Computed values

compound; symmetry; case; method; result; experiment
intermetallic MgAuSn; #186; -; DFT (PBE); density of states within about 0.2 eV of the Fermi level 0.351 states/eV per atom; -
cassiterite (O2Sn); -; (001)-plane biaxial strain: -1.5%; HSE06@PBE; theoretical smallest direct gap 2.885 eV; unstrained O2Sn (P42/mnm): band gap 3.6 eV (300 K, optical)
BeCdSSe; #156; (0001)-plane biaxial strain: -1.5%; PBE0@PBE; theoretical smallest direct gap 2.487 eV; -
LaNiC2 (lanthanum nickel carbide); #38; -; DFT (PBEsol); "lattice constant a 3.951 Å; lattice constant b 4.525 Å; lattice constant c 6.034 Å; density 6.822 g/cm³; mean distance to the nearest neighbour 1.862 Å"; a = 3.957, b = 4.561, c = 6.199 Å (orthorhombic CeNiC2 type, 300 K, neutron powder diffraction, on the paper's own axes)
HfTaNbN3 (hafnium tantalum niobium nitride); #107; -; r2SCAN+SOC; density of states within about 0.2 eV of the Fermi level 0.315 states/eV per atom; -
intermetallic NiCuAl; #107; -; DFT (PBEsol); "density of states within about 0.2 eV of the Fermi level 0.449 states/eV per atom; mean Fermi velocity 6.493 10⁵ m/s; elastic constant C11 173.2 GPa; elastic constant C12 174.5 GPa; elastic constant C13 148.4 GPa; elastic constant C33 209.1 GPa"; -
beta-cristobalite O2Si; #122; -; DFT-LDA; volume 15 Å³ per atom; O2Si (P3221): volume 12.55 Å³/atom (diffraction)
O3SeZn4; #215; -; DFT (PBEsol); "shear modulus (Hill average) 33.63 GPa; Young's modulus (Hill average) 91.86 GPa; highest zone-centre vibration of the computed cell 437.4 cm⁻¹; energy of mixing from ZnSe and ZnO in the F-43m structure 131.1 meV/atom; Poisson's ratio (Hill average) 0.366; longitudinal speed of sound in a polycrystal 5.257 km/s"; -
Y2C (yttrium carbide); #166; external pressure of 4.5 GPa; PW91; volume 22 Å³ per atom; Y2C (R-3m) at ambient pressure: volume 22.71 Å³/atom (diffraction)
CsCl-type AlIr; -; -; DFT-LDA; formation energy -0.9 eV per atom; formation enthalpy -185.5 kJ/mol (powder, direct synthesis calorimetry)
zinc-blende BeS; #216; +1% [110] uniaxial strain; HSE06@PBE; theoretical band gap 4.0 eV; unstrained BeS (F-43m): band gap 5.5 eV
CaGeHY; #187; -; DFT (PBEsol); density of states within about 0.2 eV of the Fermi level 0.124 states/eV per atom; -